gallium phosphide (GaP) by PBEsol -> arithmetic mean of the Voigt and Reuss shear moduli 53.05 GPa, Young's modulus (Voigt–Reuss–Hill average) 131.6 GPa, C11 134.1 GPa, C12 59.85 GPa, C44 67.40 GPa [measured: shear modulus = 56.5 GPa, Young's modulus = 140 GPa, C11 = 140.5 GPa (cubic), C12 = 62.53 GPa (single crystal, 300 K), C44 = 70 GPa]
CsCl-type SiRu (space group Pm-3m, cubic) by PBE -> arithmetic mean of the Voigt and Reuss shear moduli 105.5 GPa, Young's modulus (Voigt–Reuss–Hill average) 278.0 GPa, C11 494.1 GPa, C12 132.8 GPa, C44 72.48 GPa, VRH Poisson's ratio 0.317